formula, symmetry, theory, remark, result, observed
MnRb4F6, R-3c, r2SCAN+U, -, "pressure coefficient of the band gap dE_g/dP 105 meV/GPa; calculated band gap volume deformation potential -3.23 eV; calculated direct band gap deformation potential ∂E_g,dir/∂ln V -3.16 eV; logarithmic volume derivative of the magnetic moment 0.00; incompressibility K 30.7 GPa", -
V3Mg4NaO12, I-42d, r2SCAN, -, "pressure coefficient of the band gap dE_g/dP 2.0 meV/GPa; calculated band gap volume deformation potential -0.23 eV; calculated direct band gap deformation potential ∂E_g,dir/∂ln V -0.48 eV; incompressibility K 116 GPa", -
Cd2ZnTe2Se, Cmc21, r2SCAN+rVV10, -, "pressure coefficient of the band gap dE_g/dP 69.5 meV/GPa; calculated band gap volume deformation potential -3.43 eV; calculated direct band gap deformation potential ∂E_g,dir/∂ln V -3.43 eV; incompressibility K 49.3 GPa", -
PtNd2BaO5, P4/mbm, r2SCAN, 4f levels left out, "pressure coefficient of the band gap dE_g/dP 7.2 meV/GPa; calculated band gap volume deformation potential -0.98 eV; calculated direct band gap deformation potential ∂E_g,dir/∂ln V -1.64 eV; incompressibility K 136 GPa", -
gadolinium niobate, C2/c, r2SCAN, -, "pressure coefficient of the band gap dE_g/dP -9.3 meV/GPa; calculated band gap volume deformation potential 1.31 eV; calculated direct band gap deformation potential ∂E_g,dir/∂ln V -1.00 eV; logarithmic volume derivative of the magnetic moment 0.02; incompressibility K 140 GPa", "bulk modulus = 164 GPa (powder, high-pressure X-ray diffraction)"
MnZnTe2, P-4m2, r2SCAN+rVV10, -, pressure coefficient of the band gap dE_g/dP -35.4 meV/GPa; calculated band gap volume deformation potential 1.65 eV; logarithmic volume derivative of the magnetic moment 0.21; incompressibility K 46.6 GPa, -
Sr3Sc2Bi4, C2/m, r2SCAN+rVV10, -, "pressure coefficient of the band gap dE_g/dP -92.7 meV/GPa; calculated band gap volume deformation potential 2.55 eV; calculated direct band gap deformation potential ∂E_g,dir/∂ln V 1.39 eV; incompressibility K 27.6 GPa", -
C12H14N2O, P21, r2SCAN+rVV10, -, "pressure coefficient of the band gap dE_g/dP -63.8 meV/GPa; calculated band gap volume deformation potential 0.77 eV; calculated direct band gap deformation potential ∂E_g,dir/∂ln V -0.06 eV; incompressibility K 12.1 GPa", -
C22H24CoN4O8, P-1, r2SCAN+rVV10, -, "pressure coefficient of the band gap dE_g/dP -10.3 meV/GPa; calculated band gap volume deformation potential 0.17 eV; calculated direct band gap deformation potential ∂E_g,dir/∂ln V 0.18 eV; logarithmic volume derivative of the magnetic moment -0.03; incompressibility K 16.6 GPa", -
Pb3O(OH)2I2, C2/m, r2SCAN, -, "pressure coefficient of the band gap dE_g/dP -165 meV/GPa; calculated band gap volume deformation potential 2.25 eV; calculated direct band gap deformation potential ∂E_g,dir/∂ln V 1.64 eV; incompressibility K 13.6 GPa", -
TiCu3LiSe4, P-43m, r2SCAN, -, "pressure coefficient of the band gap dE_g/dP 1.6 meV/GPa; calculated band gap volume deformation potential -0.08 eV; calculated direct band gap deformation potential ∂E_g,dir/∂ln V -0.56 eV; incompressibility K 49.1 GPa", -
cubic rubidium hexafluoromanganate(IV), -, r2SCAN+U, -, "pressure coefficient of the band gap dE_g/dP -14.0 meV/GPa; calculated band gap volume deformation potential 0.29 eV; calculated direct band gap deformation potential ∂E_g,dir/∂ln V 0.29 eV; logarithmic volume derivative of the magnetic moment 0.02; incompressibility K 21.0 GPa", -
C6H6AgClN4O4, P-1, r2SCAN+rVV10, -, pressure coefficient of the band gap dE_g/dP -189 meV/GPa; calculated band gap volume deformation potential 2.76 eV; incompressibility K 14.6 GPa, -
CoO2F2, P2/c, r2SCAN+U+rVV10, -, "pressure coefficient of the band gap dE_g/dP -36.4 meV/GPa; calculated band gap volume deformation potential 0.71 eV; calculated direct band gap deformation potential ∂E_g,dir/∂ln V 0.63 eV; logarithmic volume derivative of the magnetic moment 0.01; incompressibility K 19.5 GPa", -
CuPO4, Pnma, r2SCAN, -, "pressure coefficient of the band gap dE_g/dP -5.8 meV/GPa; calculated band gap volume deformation potential 0.16 eV; calculated direct band gap deformation potential ∂E_g,dir/∂ln V 0.11 eV; incompressibility K 27.8 GPa", -
Sr2GeTe2S2, P21/m, r2SCAN+rVV10, -, "pressure coefficient of the band gap dE_g/dP -98.1 meV/GPa; calculated band gap volume deformation potential 3.53 eV; calculated direct band gap deformation potential ∂E_g,dir/∂ln V 2.11 eV; incompressibility K 36.0 GPa", -
ScY3S6, R-3, r2SCAN, -, "pressure coefficient of the band gap dE_g/dP -10.7 meV/GPa; calculated band gap volume deformation potential 0.77 eV; calculated direct band gap deformation potential ∂E_g,dir/∂ln V 0.47 eV; incompressibility K 72.4 GPa", -
alpha-PbF2, Pnma, r2SCAN, -, "pressure coefficient of the band gap dE_g/dP -54.4 meV/GPa; calculated band gap volume deformation potential 2.81 eV; calculated direct band gap deformation potential ∂E_g,dir/∂ln V 0.62 eV; incompressibility K 51.7 GPa", "bulk modulus = 47 GPa (cotunnite type, orthorhombic, high-pressure synchrotron powder XRD)"
AuAsSe, P21/c, r2SCAN+rVV10, -, "pressure coefficient of the band gap dE_g/dP -46.2 meV/GPa; calculated band gap volume deformation potential 1.44 eV; calculated direct band gap deformation potential ∂E_g,dir/∂ln V 1.06 eV; incompressibility K 31.2 GPa", -
barium hexafluorotitanate, R-3m, r2SCAN, -, "pressure coefficient of the band gap dE_g/dP 3.5 meV/GPa; calculated band gap volume deformation potential -0.20 eV; calculated direct band gap deformation potential ∂E_g,dir/∂ln V -0.36 eV; incompressibility K 59.0 GPa", -
huntite-type cerium scandium borate, -, r2SCAN+U, -, "pressure coefficient of the band gap dE_g/dP -0.1 meV/GPa; calculated band gap volume deformation potential 0.02 eV; calculated direct band gap deformation potential ∂E_g,dir/∂ln V -0.01 eV; logarithmic volume derivative of the magnetic moment 0.03; incompressibility K 154 GPa", -
gallium(III) telluride, I41md, r2SCAN+rVV10, -, "pressure coefficient of the band gap dE_g/dP -103 meV/GPa; calculated band gap volume deformation potential 2.16 eV; calculated direct band gap deformation potential ∂E_g,dir/∂ln V 0.53 eV; incompressibility K 20.9 GPa", -
GaInCl4, Pnma, r2SCAN+rVV10, -, "pressure coefficient of the band gap dE_g/dP -138 meV/GPa; calculated band gap volume deformation potential 2.08 eV; calculated direct band gap deformation potential ∂E_g,dir/∂ln V 1.86 eV; incompressibility K 15.1 GPa", -
OsInBa2O6, Fm-3m, r2SCAN, -, "pressure coefficient of the band gap dE_g/dP -6.3 meV/GPa; calculated band gap volume deformation potential 1.01 eV; calculated direct band gap deformation potential ∂E_g,dir/∂ln V 0.74 eV; logarithmic volume derivative of the magnetic moment 0.12; incompressibility K 161 GPa", -
Ba4GeAs4, P-43n, r2SCAN+rVV10, -, "pressure coefficient of the band gap dE_g/dP -13.9 meV/GPa; calculated band gap volume deformation potential 0.57 eV; calculated direct band gap deformation potential ∂E_g,dir/∂ln V 0.71 eV; incompressibility K 41.0 GPa", -
LiTl2RhCl6, P-3m1, r2SCAN+rVV10, -, "pressure coefficient of the band gap dE_g/dP -36.2 meV/GPa; calculated band gap volume deformation potential 0.75 eV; calculated direct band gap deformation potential ∂E_g,dir/∂ln V 1.22 eV; incompressibility K 20.8 GPa", -
ZrMnBa2O6, Fm-3m, r2SCAN+U, -, "pressure coefficient of the band gap dE_g/dP 46.7 meV/GPa; calculated band gap volume deformation potential -7.94 eV; calculated direct band gap deformation potential ∂E_g,dir/∂ln V -7.94 eV; logarithmic volume derivative of the magnetic moment 0.60; incompressibility K 170 GPa", -
C12H14O2S, P-1, r2SCAN+rVV10, -, "pressure coefficient of the band gap dE_g/dP -143 meV/GPa; calculated band gap volume deformation potential 1.83 eV; calculated direct band gap deformation potential ∂E_g,dir/∂ln V 1.53 eV; incompressibility K 12.8 GPa", -
NaPTeO5, P-1, r2SCAN, -, pressure coefficient of the band gap dE_g/dP -38.0 meV/GPa; calculated band gap volume deformation potential 1.13 eV; incompressibility K 29.8 GPa, -
Mg2SrP2, P-3m1, r2SCAN, -, "pressure coefficient of the band gap dE_g/dP -13.0 meV/GPa; calculated band gap volume deformation potential 0.76 eV; calculated direct band gap deformation potential ∂E_g,dir/∂ln V 0.15 eV; incompressibility K 58.2 GPa", -
Bi4CaSi3O13, P63, r2SCAN, -, "pressure coefficient of the band gap dE_g/dP -0.8 meV/GPa; calculated band gap volume deformation potential 0.07 eV; calculated direct band gap deformation potential ∂E_g,dir/∂ln V -1.14 eV; incompressibility K 82.9 GPa", -
GeVF5, C2/c, r2SCAN+U, -, "pressure coefficient of the band gap dE_g/dP -34.4 meV/GPa; calculated band gap volume deformation potential 0.81 eV; calculated direct band gap deformation potential ∂E_g,dir/∂ln V 0.20 eV; logarithmic volume derivative of the magnetic moment 0.04; incompressibility K 23.5 GPa", -